Calculated properties

- Ba<sub>2</sub>TbInS<sub>5</sub> (Cmc2<sub>1</sub>): r2SCAN+rVV10 effective mass of electrons 0.35 m₀
- Cu<sub>14</sub>AuAs (Amm2): r²SCAN mean Bader atomic volume of copper 11.6 Å³, mean Bader atomic volume of gold 17.3 Å³, mean Bader atomic volume of arsenic 15.5 Å³
- Hf<sub>2</sub>Si (Pnma): r²SCAN total DOS at the Fermi energy calculated with SOC 0.77 per eV per atom, cohesive energy per atom with spin-orbit coupling (SOC) 6.09 eV atom⁻¹
- C<sub>16</sub>H<sub>15</sub>ClN<sub>2</sub>O<sub>6</sub> (P-1): r2SCAN+rVV10 electron occupation of the 2p subshell per carbon atom 2.7, occupied C 2p band centre relative to the VBM -5.11 eV, electron occupation of the 1s subshell per hydrogen atom 0.7, occupied H 1s band centre relative to the VBM -5.95 eV, electron occupation of the 2p subshell per oxygen atom 4.5, occupied O 2p band centre relative to the VBM -4.07 eV
- NaZnMoO4(OH) (Pnma): r²SCAN mean atomic volume 12.3 Å^3/atom [experimental value: volume = 12.46 Å³/atom (diffraction)]
- CsCrSe<sub>3</sub> (P-1): HSE06 calculated band gap 0.80 eV
- BaYAgS3 (P21/m): r2SCAN+rVV10 E<sub>f</sub> -1.91 eV atom⁻¹
- Li<sub>8</sub>Bi<sub>2</sub>PdO<sub>10</sub> (C2/m): r2SCAN + spin-orbit coupling magnitude of the valence-band spin splitting 0.00 meV, valence-band linear Rashba/Dresselhaus spin-splitting coefficient 0.00 eV Å, SOC-induced conduction-band spin splitting 0.00 meV, conduction band spin splitting parameter α<sub>c</sub> 0.00 eV Å
- Ti<sub>4</sub>Mn<sub>3</sub>Ga (P4/mmm): r²SCAN Re(ε) at 633 nm 10, imaginary part of the dielectric constant at a wavelength of 633 nm 27
- Li4Sr3Si2N6 (C2/m): r²SCAN average Li Bader charge 0.86 e, average Sr Bader charge 1.45 e, average Si Bader charge 3.07 e, average N Bader charge -2.32 e
- murchisite (Cr<sub>5</sub>S<sub>6</sub>): r²SCAN electron occupation of the 3d subshell per chromium atom 4.8, mean energy of the filled chromium 3d states measured from the Fermi level -2.86 eV, electron occupation of the 3p subshell per sulfur atom 4.7, mean energy of the filled sulfur 3p states measured from the Fermi level -4.57 eV
- LaGaAl2 (Cmcm): r²SCAN E<sub>f</sub> -0.54 eV atom⁻¹
- Ag2MnF8 (C2/m): HSE06 calculated band gap 2.49 eV
- Gd3Pd2 (P21/c): r²SCAN electron occupation of the 5d subshell per gadolinium atom 2.0, mean energy of the filled gadolinium 5d states measured from the Fermi level -1.90 eV, electron occupation of the 4f subshell per gadolinium atom 7.0, mean energy of the filled gadolinium 4f states measured from the Fermi level -5.59 eV, electron occupation of the 4d subshell per palladium atom 9.3, mean energy of the filled palladium 4d states measured from the Fermi level -3.46 eV
- Fe<sub>6</sub>GaAl<sub>5</sub> (Cmmm): r²SCAN average Fe Bader charge -0.75 e, average Ga Bader charge -0.73 e, average Al Bader charge 1.05 e
- NaBeBO<sub>3</sub> (P-1): r²SCAN zz component of the Na electric-field-gradient tensor in its principal axis system 0.89 ×10²¹ V/m², η of the EFG at Na 0.52, Na quadrupolar coupling constant C<sub>Q</sub> (absolute value) 2.23 MHz, highest Na NQR frequency 1.16 MHz, zz component of the Be electric-field-gradient tensor in its principal axis system 0.24 ×10²¹ V/m², η of the EFG at Be 0.98